Simulation summary

AlSbSe in P21/m / r²SCAN+D3(BJ) / K0: 20 GPa
rhombohedral CdCO3 in R-3c, on the lattice of ZnCO3 / DFT-PBEsol (remark: without LO-TO splitting) / highest Γ-point phonon frequency: 1563 1/cm
monoclinic Si2HCl5 in P2_1/c, +3.6% uniaxial strain along [001] / HSE06+D3 / calculated band-gap energy: 6.15 eV
Sc4NiPt2Cu in R-3m / PET-OMat-S (machine-learned potential) / elastic modulus C44: 35.04 GPa / Poisson's ratio (Voigt–Reuss–Hill average): 0.344 / polycrystalline longitudinal sound velocity: 4.513 km/s / transverse sound velocity vt of the polycrystalline aggregate: 2.201 km/s / elastic Debye temperature θD: 284.7 K
monoclinic Y2TaNbN4O2 in Pm / hybrid DFT (HSE06) / calculated band-gap energy: 3.40 eV
trigonal NaCrSe2 in P-3m1 / hybrid DFT (HSE06) / atomic volume: 20.8 Å3/atom; vs lab value: NaCrSe2 (R-3m): volume 20.34 Å³/atom (4 K, diffraction)
orthorhombic AgPS in Pnma, at 0.5 GPa / TM / calculated band-gap energy: 0.19 eV
Cs2InBiI6 in R3, +0.75% shear strain between [1-100] and [0001] / DFT (LDA) / calculated band-gap energy: 0.43 eV
triclinic Ta3NbO10 in P1, -1.5% uniaxial strain along [100] / DFT (LDA) / calculated smallest valence-to-conduction band gap at the same k-point: 2.854 eV
chalcopyrite AgInS2 in I-42d, +1.5% biaxial strain in the (001) plane / PET-OMAD-S (machine-learned potential) / atomic volume: 24.0 Å3/atom; vs lab value: unstrained AgInS2 (I-42d): volume 24.16 Å³/atom (diffraction)
tetragonal Nb8Os in I4/mmm / SCAN / DOS within ~0.2 eV of EF: 0.979 states/eV per atom
Zr6SiP2 in P-62m / r²SCAN+D3(BJ)+SOC / DOS within ~0.2 eV of EF: 0.291 states/eV per atom
monoclinic BaYBS4 in C2/m / DFT-PBEsol (remark: doubtful) / harmonic mean of the directional hole effective masses: 0.850 m_0
orthorhombic InAl3SbAs3 in Pmm2 / hybrid DFT (HSE06) / calculated smallest valence-to-conduction band gap at the same k-point: 1.472 eV
tetragonal ZrRh6Ga in P4/mmm / PET-OMat-S (machine-learned potential) / K0: 201 GPa
Ca3PbH2 in Cmcm / r²SCAN+SOC / atomic volume: 22.2 Å3/atom; vs lab value: volume 22.45 Å³/atom (296 K, diffraction)
C7H9N in Fdd2 / r²SCAN+rVV10 / atomic volume: 8.9 Å3/atom; vs lab value: volume 9.48 Å³/atom (120 K, diffraction)
Mg2STe in Fdd2 / DFT-PBEsol / calculated band-gap energy: 2.39 eV
TaCrIrNi in Pmmm / PET-OMat-S (machine-learned potential) / enthalpy of formation: -0.29 eV atom⁻¹
orthorhombic TiNiSi2 in Pmn2_1 / SCAN / DOS within ~0.2 eV of EF: 0.344 states/eV per atom
tetragonal CsRb3S2 in P-4m2 / DFT-PBEsol / elastic Debye temperature θD: 147.8 K
tetragonal ScPtAu2 in P4/mmm / hybrid DFT (HSE06) / softest optical mode frequency at q = 0 (negative if unstable): 78.37 1/cm
hexagonal PuAu5 in P6/mmm / PBEsol+SOC / DOS within ~0.2 eV of EF: 1.550 states/eV per atom / largest on-site spin moment: 4.972 μ_B / magnitude of the largest atomic orbital magnetic moment: 3.004 μ_B
monoclinic In4SiS4 in Cc, +2% uniaxial strain along [010], other dimensions held / SevenNet-l3i5 (machine-learned potential) / strain energy Es: 0.644 meV per atom / uniaxial stress (tension positive): 0.363 GPa